First-principles data

When ReZrSe4 (Cmmm) is calculated with r2SCAN meta-GGA, the ΔHf is -0.6 eV per atom.
We ran HSE06 hybrid DFT on InNiSr (Pnma) and found that its calculated VBM–CBM gap is 0.0 eV.
When Zn10PdNi (Imm2) (ε = +2.25% along [010], all other strain components zero) is calculated with HSE06 hybrid DFT, the calculated VBM–CBM gap is 0.0 eV.
When Cu3Pt4 (R3) (uniaxial strain ∥ [1-100]: -1.5%) is calculated with PET-MAD-S 1.6 (machine-learned potential), the atomic volume is 14 Å³ per atom.
We ran DFT (PBEsol) on Nb5Zr3Si8 (Pm) and found that its density of electronic states g(E) within roughly 0.4 eV on either side of the Fermi level is 0.493 states/eV per atom.
When Fr8ZrTiTe8 (Amm2) is calculated with DFT (PBEsol), the ΔHf is -0.9 eV per atom.
When Ge3Cl4Br2 (P-3m1) is calculated with SCAN+rVV10, the calculated VBM–CBM gap is 2.6 eV.
We ran DFT-LDA on TiOBr (Pmmn) and found that its calculated VBM–CBM gap is 0.0 eV. In experiments on it, the band gap is 1.65 eV (bulk).
We ran r2SCAN meta-GGA on In2Zn5S8 (I-4m2) (uniaxial strain ∥ [110]: -1.6%) and found that its calculated VBM–CBM gap is 2.1 eV. Experiment gives unstrained In2Zn5S8 (P3m1) a band gap of 2.88 eV (powder, diffuse reflectance).
When LiZrCoSi (P-43m) is calculated with optB86b-vdW, the calculated VBM–CBM gap is 0.0 eV.
We ran HSE06 hybrid DFT on ScHg2RbTe4 (I222) (shear strain of +2.25% between the [010] and [100] directions) and found that its calculated smallest valence-to-conduction band gap at the same k-point is 2.368 eV, its direction-averaged hole mass mh (harmonic mean) is 1.308 m_0, its E(ε) − E(0) is 0.150 meV/atom and its shear stress is 0.199 GPa.
When Ni5GaAs (P4/mmm) (on the lattice of Ni5MgAs) is calculated with LAK, the density of electronic states g(E) within roughly 0.2 eV on either side of the Fermi level is 0.277 states/eV per atom.
We ran HSE06 hybrid DFT on MnLa2CdO6 (R3) (R3 chemical order, 57% hetero-pairs) and found that its calculated VBM–CBM gap is 3.6 eV.
When C4H6I2N2Zn (Cmcm) (at p = 2 GPa) is calculated with r2SCAN+D3(BJ) (remark: doubtful), the electron effective mass m* is 2.19 m_0.
We ran HSE12s on CoTa (P4/mmm) (fixed TaPd cell) and found that its density of electronic states g(E) within roughly 0.2 eV on either side of the Fermi level is 0.633 states/eV per atom, its spin polarization near the Fermi level is 14.03 %, its single-crystal elastic constant C11 is 285.5 GPa, its single-crystal elastic constant C12 is 112.9 GPa, its single-crystal elastic constant C13 is 97.76 GPa and its single-crystal elastic constant C33 is -71.30 GPa.
We ran SCAN on LiBaH3 (Pm-3m) and found that its ΔHf is -0.6 eV per atom.
We ran DFT (PBEsol) on HfAg2Se3 (C2/m) (remark: doubtful) and found that its electron effective mass m* is 0.43 m_0.
When GdBaO6I (P312) is calculated with PBEsol+U, the magnetization M is 0.8 Bohr magnetons per atom.
We ran r2SCAN meta-GGA on Al4Cu2Rh (Cmmm) (under biaxial strain of +2% in the (001) plane) and found that its longest Cu bond length in the first coordination shell is 3.106 Å and its (001) out-of-plane strain is -1.446 %.
We ran B3LYP on Ni2In-type SrF2 (P63/mmc) (at p = 12 GPa) and found that its calculated smallest valence-to-conduction band gap at the same k-point is 9.345 eV and its median optical excitation energy is 17.43 eV.
When BiPd6Ti (P4/mmm) is calculated with DFT (PBEsol), the density of electronic states g(E) within roughly 0.2 eV on either side of the Fermi level is 0.481 states/eV per atom.
When Cd5Zn2Se7 (R3m) is calculated with AM05, the calculated VBM–CBM gap is 0.7 eV.
We ran BLYP on SrCu6F8 (R-3) and found that its calculated smallest valence-to-conduction band gap at the same k-point is 0.560 eV.
We ran DFT (PBEsol) on γ-CsPbI3 (Pnma) (+0.75% biaxial strain in the (001) plane) and found that its atomic volume is 44 Å³ per atom. As measured, unstrained CsPbI3 (Pnma) has a volume of 44.51 Å³/atom (295 K, diffraction).
We ran r2SCAN meta-GGA on Pd4RuFe3Sc8 (I4/mmm) (at p = 6 GPa) and found that its atomic volume is 16 Å³ per atom.
When Y2Mg3O6 (R3m) is calculated with HSE06 hybrid DFT, the calculated smallest valence-to-conduction band gap at the same k-point is 3.840 eV.
When Mo2CrO8 (P-3m1) (fixed WMo2O8 cell) is calculated with r2SCAN+rVV10, the density of electronic states g(E) within roughly 0.4 eV on either side of the Fermi level is 0.308 states/eV per atom, the spin polarization near the Fermi level is 99.17 % and the largest atomic spin magnetic moment is 2.060 Bohr magnetons.
When anti-K2NiF4-type Bi2Ca4O (shear strain of +3.6% between the [001] and [100] directions) is calculated with HLE16, the direction-averaged hole mass mh (harmonic mean) is 0.269 m_0.
We ran r2SCAN meta-GGA on CsIO3 (R3m) (-2.4% biaxial strain in the (0001) plane) and found that its lowest ω_opt(Γ) (< 0 if imaginary) is 80.25 cm-1.
We ran HSE06 hybrid DFT on Pb5CdSe3Te3 (P3m1) (-3% biaxial strain in the (11-20) plane) and found that its calculated smallest valence-to-conduction band gap at the same k-point is 0.879 eV, its direction-averaged hole mass mh (harmonic mean) is 0.215 m_0, its E(ε) − E(0) is 13.42 meV/atom and its average in-plane normal stress (+ tensile, − compressive) is -2.509 GPa.
We ran r2SCAN meta-GGA on GaNiPtCo (P4/nmm) and found that its magnetization M is 0.6 Bohr magnetons per atom.
We ran r2SCAN meta-GGA on SnHgSTe (P4/mmm) (at p = 2 GPa) and found that its cell length a is 4.276 Å, its unit cell dimension c is 5.649 Å, its crystallographic density Dx is 7.699 g/cm3, its mean NN distance is 2.824 Å and its mean bond length between the Hg site and its 6 nearest neighbours is 2.957 Å.